First-principles data

1. CsCuF6V in C2/c, no. 15: a study of an altermagnet's splitting in HSE06 (with r²SCAN+U's k-mesh correction) mean altermagnetic spin-splitting energy calculated with the HSE06 hybrid functional 0.012 eV
2. S4Tl3V in I-43m, no. 217: PBE V/N 28.3 A^3/atom [lab value: volume = 26.41 Å³/atom (diffraction)]
3. VFeCo3B5 in P21/m: a learned potential, which relaxed it where DFT didn't MLIP equilibrium volume V0 7.98 A^3/atom, MLFF formation energy at the MLFF-optimized geometry -0.402 eV/atom, MLIP E_hull (MLIP-relaxed structure) 45 meV per atom
4. F4KPd in C2/c, no. 15: r²SCAN+rVV10 largest site-resolved magnetic moment 0.54 Bohr magnetons, volume magnetization μ0M 0.00 T, FM stabilisation energy against the most favourable competing order -32 meV per magnetic atom
5. alpha-ClCs in Pm-3m, no. 221: HSE06 theoretical energy band gap 6.66 eV [lab value: band gap = 8.3 eV]
6. Y5Sn3 in P63/mcm: r2SCAN (remark: the magnetic order is undecided) largest site-resolved magnetic moment 0.04 Bohr magnetons, volume magnetization μ0M 0.02 T, absolute spin polarisation at the Fermi level 1 %, FM stabilisation energy against the most favourable competing order 0.0 meV per magnetic atom
7. BiKSn in P63mc, no. 186: HSE06 net magnetization 0.00 μB/atom
8. AlO4P in Fddd, no. 70: HSE06 theoretical direct band gap 7.42 eV